Calculated properties

Be1 Mg1 N4 Si2 (Pc) was studied in r²SCAN, where its total magnetic moment per atom equals 0.00 μ_B/atom.
ZrFe4Co6Au (P4/mmm) was studied in GGA-PBE, where its maximum local magnetic moment equals 2.86 μ_B, its saturation magnetization equals 1.48 T, its absolute value of the spin polarization at E_F equals 19 % and its energy of the lowest non-ferromagnetic order relative to the ferromagnetic state equals 115 meV per magnetic atom.
Within r²SCAN+rVV10, sulfuryl dichloride (SO2Cl2) (Fdd2) is found to have a total magnetic moment per atom of 0.00 μ_B/atom.
Within r²SCAN, La2Rh7 (R-3m) is found to have a mean atomic volume of 17.8 A^3/atom. As measured, La2Rh7 (P63/mmc) has a volume of 17.63 Å³/atom (diffraction).
Li3NiCo4O8 (R-3m) was studied in r²SCAN, where its formation energy from the elements equals -1.57 eV/atom.
Within r²SCAN, Al2 Cd2 Te5 (P1) is found to have a formation energy from the elements of -0.57 eV/atom.
Al2 Cu1 Si1 Sr1 (I4mm) was studied in GGA-PBE, where its theoretical density equals 4.02 g/cm^3, its energy relative to competing phases equals -49 meV/atom, its atomisation energy per atom equals 3.69 eV/atom and its total DOS at the Fermi energy equals 0.24 per eV per atom.
As2 Ni2 Sb3 Sn1 (P-1) was studied in r²SCAN, where its theoretical density equals 7.11 g/cm^3, its energy relative to competing phases equals 54 meV/atom, its atomisation energy per atom equals 3.37 eV/atom and its total DOS at the Fermi energy equals 0.32 per eV per atom.
Within r²SCAN, scandium oxysulphide (Sc2O2S) (P63/mmc) is found to have a mean atomic volume of 13.6 A^3/atom. Experimentally, Sc2O2S (P63/mmc) has a volume of 13.43 Å³/atom (diffraction).
K1 O6 Os1 Sr1 Ti1 (F-43m) was studied in r²SCAN+rVV10, where its total magnetic moment per atom equals 0.00 μ_B/atom.
Within GGA-PBE, Cs1 Sn1 Te3 Tl1 (Cmcm) is found to have a total magnetic moment per atom of 0.00 μ_B/atom.
Within r²SCAN, Hf1 Ni9 Ti2 (P4/mmm) is found to have a theoretical density of 9.41 g/cm^3, an atomisation energy per atom of 5.25 eV/atom and a total DOS at the Fermi energy of 0.166 per eV per atom.
sodium ferrite (NaFeO2) (P21/c) was studied in r²SCAN+U, where its mean atomic volume equals 13.5 A^3/atom. Measurements on NaFeO2 (Pna21) find a volume of 13.60 Å³/atom (diffraction).
half-Heusler LiMgP was studied in DD-RSH-CAM, where its computed VBM–CBM gap equals 2.51 eV. In the lab, it shows a band gap of 2.3 eV (cubic MgAgAs type (C1b, half-Heusler), powder, 300 K, UV-Vis diffuse reflectance).
calcium pentahydridoaluminate (CaAlH5) (C2/c) was studied in r²SCAN, where its formation energy from the elements equals -0.31 eV/atom.
Within RPBE, pyrite-type palladium diarsenide (compare: elements) is found to have a V_RPBE of 19.11 A^3/atom and a ΔE_f (RPBE) of -0.240 eV/atom. Measurements on it find a volume of 17.87 Å³/atom (diffraction).
cattierite (cobalt disulphide) was studied in r²SCAN, where its theoretical density equals 4.84 g/cm^3, its energy relative to competing phases equals -29 meV/atom, its atomisation energy per atom equals 4.01 eV/atom and its total DOS at the Fermi energy equals 0.32 per eV per atom. In the lab, CoS2 (Pa-3) shows a density of 4.8213 g/cm³ (cattierite, X-ray density).
Within GGA-PBE, NdAuGe (P63mc) (remark: 4f moments left out) is found to have a total magnetic moment per atom of 0.00 μ_B/atom.
Within r²SCAN, double perovskite Ba2MnMoO6 (Fm-3m) is found to have a maximum local magnetic moment of 4.13 μ_B, a saturation magnetization of 0.00 T and an energy of the lowest non-ferromagnetic order relative to the ferromagnetic state of -23 meV per magnetic atom. In experiments on Ba2MnMoO6 (Fm-3m), the ordered moment is 3.87 μB (for Mn, 1.5 K, neutron powder diffraction).
Within r²SCAN, Li2 N3 Ni2 Sr2 (I4/mmm) is found to have a computed VBM–CBM gap of 0.00 eV.
B1 Cr1 S3 (R-3c) was studied in GGA-PBE, where its theoretical density equals 3.29 g/cm^3, its energy relative to competing phases equals 131 meV/atom and its atomisation energy per atom equals 4.36 eV/atom.
Within r²SCAN+rVV10, Li1 Sc1 Te2 (R-3m) is found to have a total magnetic moment per atom of 0.00 μ_B/atom.
KCu2Cl3 (Cmcm) was studied in r²SCAN, where its total magnetic moment per atom equals 0.00 μ_B/atom.
V2AsF3 (I4/mmm) was studied in r²SCAN+U, where its maximum local magnetic moment equals 1.77 μ_B, its saturation magnetization equals 0.00 T, its absolute value of the spin polarization at E_F equals 0.0 % and its energy of the lowest non-ferromagnetic order relative to the ferromagnetic state equals -48.6 meV per magnetic atom.